Simulation summary

cubic potassium hexabromoplatinate by PET-MAD-S 1.6 (machine-learned potential) -> mean atomic volume 31.1 Å3/atom; vs lab value: volume = 30.80 Å³/atom (diffraction)
Bi4Sb4S6Te5Se [No. 6] by HSE03 (remark: doubtful: it includes the strain energy of another functional's geometry) -> formation energy referenced to the Cm phases of Bi2Sb2S3Se3 and Bi2Sb2S3Te3 3.997 meV atom⁻¹